First-principles data

With DFT (LDA), we obtain for LaNiO2 (space group #123) an isotropic shear modulus of 81.9 GPa, an isotropic Young's modulus of 214 GPa, an isotropic Poisson's ratio of 0.305, an elastic constant C11 of 356 GPa, an elastic constant C12 of 142 GPa and an elastic constant C13 of 100 GPa.
With r2SCAN+U, we obtain for fayalite (iron(II) orthosilicate) an elastic constant C33 of 267 GPa, an elastic constant C44 of 33.9 GPa and an elastic constant C66 of 24.7 GPa.
With hybrid DFT (HSE06), we obtain for magnetoplumbite-type SrM a spin moment of Fe of 4.00 μB and a spin moment of O of 0.39 μB.
With DFT (PBE), we obtain for alpha-magnesium dihydride an energy of formation of -0.18 eV per atom. Experiment gives it a formation enthalpy of -75.3 kJ/mol (298.15 K).
With HSEsol, we obtain for EuSe2 (europium diselenide) (space group #140) a computed least direct gap of 1.42 eV.
Calculations on Cs2CuCl4 (caesium tetrachlorocuprate) (space group #62) with HSE06+D3 yield an elastic constant C33 of 27.1 GPa, an elastic constant C44 of 0.8 GPa and an elastic constant C66 of 4.5 GPa.
With PET-OMat (a learned potential that was trained on PBE), at its own relaxed structure and not DFT's, we obtain for Au2Sc (space group #139) a volume of 18.7 Å³ per atom.
With HSE06+D3, we obtain for Fe3Si (triiron silicide) (space group #225) an energy of formation of -0.18 eV per atom. Experimentally, it has a formation enthalpy of -94.1 kJ/mol (298 K).
With HSE06+D3, we obtain for zircon-type terbium orthovanadate a volume of 13.1 Å³ per atom. Experimentally, it has a volume of 13.44 Å³/atom (diffraction).
Calculations on hedenbergite (CaFeO6Si2) with revPBE+D3 yield a static permittivity of 35.8. As measured, it has a static permittivity of 8.99 (hedenbergite, diopside type).
With PET-MAD, Reuss's bound at 300 K, on a structure that the potential relaxed and DFT didn't, we obtain for Bi2Ga4O9 (space group #55) a bulk modulus of 92 GPa. In experiments on Bi2Ga4O9 (Pbam), the bulk modulus is 102 GPa (synchrotron powder XRD in diamond anvil cell).
Calculations on diamond-cubic germanium (space group #227) with DFT (r2SCAN) yield an elastic constant C33 of 126 GPa, an elastic constant C44 of 67.3 GPa and an elastic constant C66 of 67.3 GPa. Experiment gives Ge (Fd-3m) a C44 of 67.1 GPa (single crystal, 298 K).
With r2SCAN0, we obtain for B12H10O24Zn (space group #14) (on the r2SCAN+rVV10 structure) a computed band gap of 9.02 eV.
Calculations on xenotime erbium(III) phosphate with MS2 (remark: without LO-TO splitting) yield a top optical phonon of 1058 cm⁻¹. In the lab, ErPO4 (I41/amd) shows a highest zone-centre phonon of 1058 cm⁻¹ (295 K, micro-Raman).
Calculations on In6S7 (space group P21/m) with vdW-DF-cx yield a computed least direct gap of 0.10 eV. As measured, it has a band gap of 0.93 eV (optical band-edge spectroscopy).
Calculations on C16 Zr2Ni (space group I4/mcm) with DFT (r2SCAN) yield a volume of 18.3 Å³ per atom. As measured, it has a volume of 18.32 Å³/atom (diffraction).
Calculations on orthorhombic zinc germanium dinitride (on the r2SCAN structure) with hybrid DFT (HSE06) yield a computed least direct gap of 3.25 eV. As measured, it has a band gap of 3.2 eV (powder, diffuse reflectance at room temperature).
With revPBE, we obtain for rock-salt CaS (space group Fm-3m) an energy of formation of -2.09 eV per atom. Measurements on it find a formation enthalpy of -482 kJ/mol (cubic).
With DFT (PBEsol), we obtain for LiCaAlF6 (lithium calcium aluminium fluoride) (space group #163) a volume of 11.6 Å³ per atom. Experimentally, it has a volume of 11.63 Å³/atom (diffraction).
Calculations on chalcopyrite magnesium silicon diphosphide with r2SCAN-L yield a computed band gap of 1.60 eV. Experimentally, it has a band gap of 2.34 eV (chalcopyrite, UV-vis-NIR transmittance).
With optB88-vdW, we obtain for paraelectric antimony sulphoiodide a computed band gap of 1.54 eV. In experiments on SbSI (Pnma), the band gap is 1.89 eV (paraelectric orthorhombic Pnma, single crystal, 300 K, optical absorption spectroscopy).
With DD-r2SCANH with spin-orbit coupling, we obtain for AsS4Tl3 (space group #62) (on the r2SCAN+rVV10 structure) a computed band gap of 2.37 eV. Experimentally, it has a band gap of 1.8 eV.
With revPBE, we obtain for CsLu7Se11 (space group #64) a lattice constant a of 16.270 Å, a lattice constant b of 14.099 Å and a lattice constant c of 19.879 Å. Experimentally, it has a = 15.849, b = 13.858, c = 19.509 Å (293 K, diffraction, on the paper's own axes).
Calculations on C15 HfZn2 (space group #227) with r2SCAN+rVV10 yield a longitudinal speed of sound of 4.65 km/s, a transverse speed of sound of 2.72 km/s and a Debye temperature of 357 K. In experiments on it, the Debye temperature is 289 K (cubic Laves phase, MgCu2 type, polycrystal, calorimetric, at 0 K, zero field).
Calculations on geikielite (MgTiO3) (space group R-3) with r2SCANh yield a static permittivity of 17.4. As measured, MgTiO3 (R-3) has a static permittivity of 17.
Calculations on GaKSe4Sn (space group #23) with DFT (PBE) yield an energy of formation of -0.72 eV per atom.
Calculations on PtHg2 (space group P4/mmm) with DFT (PBEsol) yield a volume of 21.8 Å³ per atom. In experiments on it, the volume is 21.33 Å³/atom (diffraction).
Calculations on alpha-strontium monoaluminate (on the r2SCAN structure) with G0W0 from r2SCAN yield a computed band gap of 7.36 eV. Experimentally, SrAl2O4 (P21) has an optical gap of 6.5 eV (onset of fundamental absorption in VUV spectra).
With PBE+D3, we obtain for Ga3Ge2Nd3O10S3 (space group #190) a volume of 15.4 Å³ per atom.
Calculations on LuCoC2 (space group Amm2) with r2SCANh yield an energy of formation of -0.29 eV per atom.
Calculations on BaMnF4 (barium manganese tetrafluoride) (space group #36) with revPBE+D3, Reuss's bound, as under hydrostatic pressure yield a bulk modulus of 47 GPa.
Calculations on A15-type GeV3 with HSE06+D3 yield a lattice constant a of 4.657 Å. As measured, it has a = 4.76 Å (beta-W type (A15)).